Simulation summary

- HfZrSc₂Ga₄Sb₄ in I4mm, #107: DFT-HSE06 density of states within about 0.4 eV of the Fermi energy 0.386 states/eV per atom, mixing enthalpy with respect to I4mm HfSc₃Ga₄Sb₄ and I4mm HfZr₃Ga₄Sb₄ 17.94 meV/atom
- NaGaS2 in P-3m1: GW (G0W0 from HSE06) theoretical minimum direct energy gap 3.608 eV
- V2S5 in P21/m, -0.5% biaxial strain in the (001) plane: r2SCAN+rVV10 elastic strain energy 0.377 meV/atom, mean in-plane normal stress in the tension-positive convention -0.607 GPa
- PtPdNi₄ in F4̄3m, #216, in the unit cell of MnPdNi₄: vdW-DF-cx density of states within about 0.2 eV of the Fermi energy 1.716 states/eV per atom, spin polarization P close to the Fermi level -68.26 %, maximum site-projected spin moment 0.642 μB
- Al₃NPAs in Imm2, #44, (001) in-plane biaxial strain of -2%: revTPSS elastic strain energy 6.236 meV/atom, mean in-plane normal stress in the tension-positive convention -2.949 GPa
- YZnSn₂ in P4/nmm, #129, +1% biaxial strain in (001), no Poisson relaxation: DFT-HSE06 lowest q = 0 optical phonon frequency ν_opt (minus sign if imaginary) 57.55 cm^-1
- Cs₄Ag₂PAs in Amm2, #38: DFT-PBEsol Debye characteristic temperature from elastic data 121.8 K
- ZnAu in R3̄m, #166, 1/1 superlattice: r2SCAN+SOC volume per atom 15.8 Å3/atom [expt.: ZnAu (Pm-3m): volume = 16.23 Å³/atom (diffraction)]
- ScInAl₂N₄ in R3̄m, #166, (0001) in-plane biaxial strain of -2.4%: DFT (LDA) volume per atom 9.5 Å3/atom
- CdCN2 in R-3m, +0.75% uniaxial strain along [11-20]: PET-OMat-S (machine-learned potential) volume per atom 13.8 Å3/atom [expt.: unstrained CdCN2 (R-3m): volume = 13.10 Å³/atom (diffraction)]
- NiAuSn₄ in P4/mmm, #123: SCAN formation energy per atom -0.14 eV per atom
- MgLaLuSiO₆ in R3, #146: r2SCAN+D4 volume per atom 10.6 Å3/atom
- Ag₂Al₂TeS₃ in C2, #5: DFT-HSE06 theoretical minimum direct energy gap 2.637 eV
- VCrPt4 in Pmmm: DFT-HSE06 (remark: doubtful: the cells may be in different spin or electronic states, so their differences needn't come from the stated change) net magnetic moment μ 0.75 μB/atom
- LaPdGeN in P4/nmm, #129: MACE-MPA-0 (machine-learned potential) lowest q = 0 optical phonon frequency ν_opt (minus sign if imaginary) 72.10 cm^-1
- CaCd₄Zn₂ in I4/mmm, #139: DFT-HSE06 density of states within about 0.2 eV of the Fermi energy 0.240 states/eV per atom
- Ta₂Co in I4/mcm, #140: MACE-MPA-0 (machine-learned potential) formation energy per atom -0.26 eV per atom
- Cu₃VS₂Te₂ in Cmm2, #35: DFT-HSE06 theoretical VBM–CBM gap 1.29 eV
- HfMoS₄ in Pm, #6: HSE06+D3(BJ) volume per atom 18.4 Å3/atom
- MnZnSn in P4/nmm, #129: DFT-HSE06 (remark: not the ground state) volume per atom 19.6 Å3/atom
- AgNa2LaI6 in R3: DFT-PBEsol (remark: doubtful: two programs disagree under PBEsol) m_e* 1.08 m_0
- LaPdSi in P6̄m2, #187, -2.4% axial strain in the [11̄00] direction: r2SCAN-L density of states within about 0.2 eV of the Fermi energy 0.724 states/eV per atom, average Fermi velocity 3.887 10⁵ m/s, elastic strain energy 3.011 meV/atom, uniaxial stress (+ tensile, − compressive) -1.957 GPa
- Zr4N4At3Br in Fmm2: rVV10 lowest q = 0 optical phonon frequency ν_opt (minus sign if imaginary) 32.89 cm^-1
- ordered In₀.₅Ga₀.₅N in P2/m, #10: OFR2 volume per atom 11.1 Å3/atom
- Nb₄AuZnC₂ in P6̄m2, #187: DFT-r2SCAN volume per atom 14.8 Å3/atom
- Hf₃ZrIr₄As₄ in P4̄3m, #215: DFT-r2SCAN formation energy per atom -1.02 eV per atom
- PbSnSeTe in P2₁/m, #11: GW (G0W0 from r2SCAN) theoretical VBM–CBM gap 0.48 eV
- Cd₄Hg₂S₄TeSe in P1, #1, (001) in-plane biaxial strain of +1.5%: PBEsol0 theoretical minimum direct energy gap 1.652 eV
- GeSb₂Se₄ in R3̄m, #166: r2SCAN+rVV10 unit-cell edge length a 4.008 Å, unit cell dimension c 38.77 Å, ρ 5.838 g/cm3, mean nearest-neighbor separation 2.793 Å, shortest Se nearest-neighbour distance 2.783 Å, maximum distance from Se to its first-shell neighbors 2.996 Å
- NbNi6Al in P-6m2: SCAN+rVV10 density of states within about 0.2 eV of the Fermi energy 0.426 states/eV per atom
- HgZn5S5Se in P3m1: PBEsol+D3 m_h* (harmonic average over directions) 0.398 m_0
- half-Heusler TiPtGe in F-43m, -1.5% biaxial strain in the (110) plane: DFT-r2SCAN ρ 10.13 g/cm3, mean nearest-neighbor separation 2.548 Å, shortest Ge nearest-neighbour distance 2.549 Å, maximum distance from Ge to its first-shell neighbors 2.574 Å, lattice strain Δd/d_0 of the (110) planes 1.277 %